DFT results

HSE06 hybrid DFT run on PbSiC2 (R3m) finished: density of states within about 0.2 eV of the Fermi level = 0.147 states/eV per atom
LAK run on Ba2FeIr4Ge3 (P-4m2) finished: density of states within about 0.2 eV of the Fermi level = 0.396 states/eV per atom, spin polarisation near the Fermi level = -9.60 %, largest spin moment on one atom = 3.375 μB
vdW-DF3-opt1 run on Ta3VRh2 (Fmm2) finished: density of states within about 0.2 eV of the Fermi level = 0.850 states/eV per atom
r2SCAN-L run on Hf5RhIr4 (P4/mmm), using the Hf5RhCo4 cell parameters finished: density of states within about 0.2 eV of the Fermi level = 0.998 states/eV per atom
HSE06 hybrid DFT run on YPd2Al (P63/mmc), (0001) plane strained biaxially by +1% finished: density of states within about 0.2 eV of the Fermi level = 0.475 states/eV per atom, energy relative to the unstrained cell = 2.066 meV/atom, mean in-plane stress, positive in tension = 1.745 GPa
DFT-LDA run on VMo3 (Fm-3m), at 2.5 GPa finished: density of states within about 0.2 eV of the Fermi level = 0.542 states/eV per atom, mean Fermi velocity = 6.410 10⁵ m/s
MS0 run on CaFe2Si2 (I4/mmm), at 2 GPa finished: density of states within about 0.2 eV of the Fermi level = 0.377 states/eV per atom, spin polarisation near the Fermi level = -44.54 %, largest spin moment on one atom = 1.706 μB
r2SCAN meta-GGA run on La2PtNi3 (R-3m), using the Ca2PtNi3 cell parameters finished: density of states within about 0.2 eV of the Fermi level = 0.543 states/eV per atom, shear modulus (Hill average) = 53.45 GPa, Young's modulus (Hill average) = 145.4 GPa, elastic constant C11 = 253.7 GPa, elastic constant C12 = 137.6 GPa, elastic constant C13 = 134.4 GPa
HSE06 hybrid DFT run on Co3Si (P63/mmc), -1.5% uniaxial deformation along [1-100] finished: density of states within about 0.2 eV of the Fermi level = 0.477 states/eV per atom, energy relative to the unstrained cell = 2.923 meV/atom, uniaxial stress, positive in tension = -6.406 GPa
vdW-DF-C09 run on Ir3Pt2Al5 (P4/mmm) finished: density of states within about 0.2 eV of the Fermi level = 0.242 states/eV per atom
LDA+SOC run on NbMoCo6 (P4/mmm) finished: density of states within about 0.2 eV of the Fermi level = 1.174 states/eV per atom, largest spin moment on one atom = 0.865 μB, largest orbital moment on one atom, in size = 0.045 μB
DFT (PBEsol) run on Hf2Zr2NbN5 (R-3m), using the Hf2Ti2NbN5 cell parameters (remark: doubtful) finished: density of states within about 0.2 eV of the Fermi level = 0.329 states/eV per atom
r2SCAN meta-GGA run on Nb2Cu (P63/mmc), at 20 GPa finished: density of states within about 0.2 eV of the Fermi level = 0.783 states/eV per atom
r2SCAN+D3(BJ) run on Ga2Sb2Se3Te3 (P2/m) finished: density of states within about 0.2 eV of the Fermi level = 0.399 states/eV per atom
DFT (PBEsol) run on germanium carbide (P-4m2), using the SiC cell parameters finished: density of states within about 0.2 eV of the Fermi level = 0.302 states/eV per atom
optB88-vdW run on CsCl-type ZnY finished: density of states within about 0.2 eV of the Fermi level = 1.165 states/eV per atom, mean Fermi velocity = 2.911 10⁵ m/s, shear modulus (Hill average) = 32.38 GPa, Young's modulus (Hill average) = 82.79 GPa, elastic constant C11 = 92.21 GPa, elastic constant C12 = 47.33 GPa [experiment: C11 94 GPa, C12 46.5 GPa (single crystal, single-crystal measurement)]
SOGGA run on PdTaF6 (Fm-3m), at 4 GPa (remark: doubtful: the average over energy may be far from the value at the Fermi level itself, and can even change the other way) finished: density of states within about 0.2 eV of the Fermi level = 0.886 states/eV per atom
r2SCAN meta-GGA run on ZrW2NbC4 (C2/m), (001) plane strained biaxially by +1.6% finished: density of states within about 0.2 eV of the Fermi level = 0.269 states/eV per atom, energy relative to the unstrained cell = 12.01 meV/atom, mean in-plane stress, positive in tension = 10.51 GPa
DFT (PBEsol) run on Ag2ZnSi2 (C2/m) finished: density of states within about 0.2 eV of the Fermi level = 0.320 states/eV per atom
HSE06 hybrid DFT run on Rh2NiCuAl4 (Amm2), at 5 GPa finished: density of states within about 0.2 eV of the Fermi level = 0.258 states/eV per atom
vdW-DF-cx run on BaLa2Cu (R-3m) finished: density of states within about 0.2 eV of the Fermi level = 1.422 states/eV per atom, mean Fermi velocity = 2.210 10⁵ m/s
HISS run on RhCu3Al3 (R3m) finished: density of states within about 0.2 eV of the Fermi level = 0.298 states/eV per atom
DFT (PBEsol) run on Mo2IrCo5 (Amm2), +1.5% [010]/[100] shear strain finished: density of states within about 0.2 eV of the Fermi level = 0.843 states/eV per atom, spin polarisation near the Fermi level = 4.49 %, largest spin moment on one atom = 0.551 μB, energy relative to the unstrained cell = 1.081 meV/atom, shear stress = 1.963 GPa
r2SCAN meta-GGA run on AgInAl5 (P4/mmm) finished: density of states within about 0.2 eV of the Fermi level = 0.346 states/eV per atom